{"formula": "scheelite-type NaO4Re", "xc": "PBE0@PBE", "computed direct band gap [eV]": 5.979}
{"formula": "LiBePS4", "sg": "I-4", "xc": "PBEsol", "stiffness matrix element C13 [GPa]": 31.80, "stiffness matrix element C33 [GPa]": 50.59, "stiffness matrix element C44 [GPa]": 30.02, "Poisson's ratio (Voigt–Reuss–Hill average)": 0.275, "longitudinal wave velocity of the polycrystalline aggregate [km/s]": 5.378, "transverse sound velocity v_t of the polycrystalline aggregate [km/s]": 2.995}
{"formula": "Hf2CN", "sg": "P4/mmm", "xc": "PBEsol", "longitudinal wave velocity of the polycrystalline aggregate [km/s]": 6.398, "transverse sound velocity v_t of the polycrystalline aggregate [km/s]": 3.929, "θ_D^el [K]": 567.7}
{"formula": "tetragonal ZrSiO", "sg": "P4/nmm", "xc": "LAK", "density of states N(E) averaged over approximately E_F ± 0.2 eV [states/eV per atom]": 0.157}
{"formula": "hexagonal magnesium diboride", "case": "at p = 5 GPa", "xc": "LDA", "remark": "without LO-TO splitting", "highest phonon wavenumber at q = 0 (without LO–TO splitting) [cm^-1]": 722}
{"formula": "hcp magnesium", "sg": "P6_3/mmc", "case": "+1% (0001) biaxial strain", "experimental value": "unstrained Mg (hcp, P63/mmc): highest zone-centre phonon = 7.23 THz (290 K, Γ3+ mode, from force-constant fit to measured phonon data)", "xc": "PBEsol", "remark": "without LO-TO splitting", "highest phonon wavenumber at q = 0 (without LO–TO splitting) [cm^-1]": 254}
{"formula": "niccolite (nickel arsenide)", "case": "+2% biaxial strain in (0001), no Poisson relaxation", "xc": "LDA", "remark": "doubtful", "average v_F [10⁵ m/s]": 5.206}
{"formula": "GeSiC2", "sg": "P-4m2", "case": "+2% biaxial strain in the (100) plane", "xc": "PBE", "volume per atom [Å^3/atom]": 11.8}
{"formula": "antifluorite rubidium selenide", "xc": "GW (G0W0 from LDA)", "computed band gap E_g [eV]": 3.20}
{"formula": "trigonal CaGaGeH", "sg": "P3m1", "experimental value": "volume = 17.90 Å³/atom (diffraction)", "xc": "PBEsol", "volume per atom [Å^3/atom]": 17.0}
{"formula": "cubic boron phosphide", "experimental value": "BP (F-43m): smallest direct gap = 4.25 eV (film, photo- and electroreflectance)", "xc": "r²SCAN+SOC", "computed direct band gap [eV]": 3.603}
{"formula": "alpha-quartz beryllium fluoride", "xc": "PBEsol", "computed direct band gap [eV]": 8.526}
{"formula": "NaCl-type barium sulfide", "case": "at p = 0.5 GPa", "experimental value": "BaS (Fm-3m) at ambient pressure: highest zone-centre phonon = 150 cm⁻¹ (infrared reflection TO mode)", "xc": "PBEsol", "remark": "without LO-TO splitting", "highest phonon wavenumber at q = 0 (without LO–TO splitting) [cm^-1]": 149}
{"formula": "zinc blende beryllium selenide", "sg": "F-43m", "case": "uniaxial [110] strain of -1.2%", "xc": "SCAN", "strain energy per atom [meV atom⁻¹]": 1.169, "longitudinal stress in uniaxial tension (+) or compression (−) [GPa]": -1.788}
{"formula": "orthorhombic ordered Si0.5Ge0.25Sn0.25", "sg": "Pmm2", "xc": "GFN1-xTB (tight binding)", "remark": "without LO-TO splitting", "highest phonon wavenumber at q = 0 (without LO–TO splitting) [cm^-1]": 457}
{"formula": "hcp rhenium", "sg": "P6_3/mmc", "case": "at p = 8 GPa", "experimental value": "Re (P63/mmc) at ambient pressure: bulk modulus = 366.9 GPa (single crystal, 298 K, Reuss value from single-crystal elastic constants)", "xc": "PET-OMAD-S (machine-learned potential)", "bulk elastic modulus [GPa]": 364}
{"formula": "wurtzite AlN", "sg": "P63mc", "case": "-2% biaxial strain in the (0001) plane", "experimental value": "AlN (F-43m): highest zone-centre phonon = 646 cm⁻¹ (film, infrared spectroscopic ellipsometry)", "xc": "PBEsol", "remark": "without LO-TO splitting", "highest phonon wavenumber at q = 0 (without LO–TO splitting) [cm^-1]": 731}
{"formula": "trigonal YScInN3", "sg": "P3m1", "xc": "LDA", "ΔH_f [eV per atom]": -1.46}
{"formula": "rock salt zirconium carbide", "sg": "Fm-3m", "case": "[110], [001] shear strain component = +1.12%", "xc": "LDA", "density of states N(E) averaged over approximately E_F ± 0.2 eV [states/eV per atom]": 0.150, "strain energy per atom [meV atom⁻¹]": 0.791, "shear stress τ [GPa]": 1.841}
{"formula": "rhombohedral PbSnSeTe", "sg": "R3m", "xc": "HSE06", "computed direct band gap [eV]": 0.374}
{"formula": "chalcopyrite cadmium germanium arsenide", "sg": "I-42d", "experimental value": "bulk modulus = 70 GPa", "xc": "PBEsol", "bulk elastic modulus [GPa]": 61}
{"formula": "tetragonal ordered Sn0.5Ge0.5Se2", "sg": "I-4", "xc": "PET-OMAD-S (machine-learned potential)", "Voigt–Reuss–Hill shear modulus [GPa]": 9.12, "polycrystalline Young's modulus (Hill) [GPa]": 22.30, "stiffness matrix element C11 [GPa]": 24.36, "stiffness matrix element C12 [GPa]": 0.31, "stiffness matrix element C13 [GPa]": 16.87, "stiffness matrix element C33 [GPa]": 31.58}
{"formula": "trigonal B2NP", "sg": "P3m1", "case": "uniaxial [1-100] strain of +0.8%", "xc": "PBEsol on HSE06 bands+SOC", "remark": "doubtful", "spherically averaged electron mobility μ_n (300 K) [cm2/V·s]": 435.7, "electron mobility μ_e in the loading direction at T = 300 K [cm2/V·s]": 316.6, "mean transverse electron mobility (⊥ to the loading axis, 300 K) [cm2/V·s]": 495.3, "μ_p at 300 K (isotropic average) [cm2/V·s]": 531.6, "μ_h along the stress axis at 300 K [cm2/V·s]": 406.1, "mean transverse hole mobility μ_h (⊥ loading axis, T = 300 K) [cm2/V·s]": 594.4}
{"formula": "cubic WRuSi", "sg": "F-43m", "xc": "r2SCAN", "density of states N(E) averaged over approximately E_F ± 0.2 eV [states/eV per atom]": 0.112}
{"formula": "tetragonal Ru2Al3", "sg": "I4/mmm", "xc": "PET-OMat-S (machine-learned potential)", "volume per atom [Å^3/atom]": 13.8}
{"formula": "sphalerite zinc telluride", "experimental value": "shear modulus = 23.5 GPa, Young's modulus = 61.1 GPa, C11 = 71.3 GPa (cubic), C12 = 40.7 GPa (cubic), C44 = 31.2 GPa (300 K)", "xc": "PET-OMAD-S (machine-learned potential)", "Voigt–Reuss–Hill shear modulus [GPa]": 23.45, "polycrystalline Young's modulus (Hill) [GPa]": 60.69, "stiffness matrix element C11 [GPa]": 69.01, "stiffness matrix element C12 [GPa]": 39.19, "stiffness matrix element C44 [GPa]": 31.76, "highest zone-center phonon frequency of the computed cell [cm^-1]": 183.8}
{"formula": "B2 ZrRu", "sg": "Pm-3m", "case": "+3% biaxial strain in the (001) plane", "xc": "PBE", "c-axis resistivity scaling figure of merit (ρ_0λ) [10⁻¹⁶ Ω m²]": 17.99, "strain energy per atom [meV atom⁻¹]": 33.02, "mean in-plane stress σ_∥ (positive = tensile) [GPa]": 10.06}
{"formula": "zinc blende gallium arsenide", "sg": "F-43m", "experimental value": "band gap = 1.42 eV (300 K, bulk)", "xc": "HSE03", "computed band gap E_g [eV]": 1.24}
{"formula": "cubic NbWMo2", "sg": "Fm-3m", "xc": "PBEsol", "stiffness matrix element C44 [GPa]": 99.48, "unscreened plasma energy averaged over polarisation directions [eV]": 7.703, "product of resistivity and electron mean free path, averaged over directions [10⁻¹⁶ Ω m²]": 7.047, "Poisson's ratio (Voigt–Reuss–Hill average)": 0.305, "longitudinal wave velocity of the polycrystalline aggregate [km/s]": 5.909, "transverse sound velocity v_t of the polycrystalline aggregate [km/s]": 3.132}
{"formula": "tetragonal MoPd3", "sg": "I4/mmm", "case": "constrained to the NbPd3 lattice", "xc": "PBEsol", "density of states N(E) averaged over approximately E_F ± 0.2 eV [states/eV per atom]": 0.807, "average v_F [10⁵ m/s]": 3.573, "unscreened plasma energy averaged over polarisation directions [eV]": 4.558, "intraband plasma frequency ω_p (E ∥ ab) [eV]": 5.223, "Drude plasma frequency for light polarized along c [eV]": 2.785, "product of resistivity and electron mean free path, averaged over directions [10⁻¹⁶ Ω m²]": 9.783}
{"formula": "cubic ScPd3", "sg": "Pm-3m", "case": "constrained to the TiPd3 lattice", "xc": "r2SCAN", "density of states N(E) averaged over approximately E_F ± 0.2 eV [states/eV per atom]": 0.603, "average v_F [10⁵ m/s]": 4.067}
{"formula": "tetragonal thallium gallium diselenide", "sg": "I4/mcm", "xc": "PBEsol", "lowest ω_opt(Γ) (< 0 if imaginary) [cm^-1]": 18.93}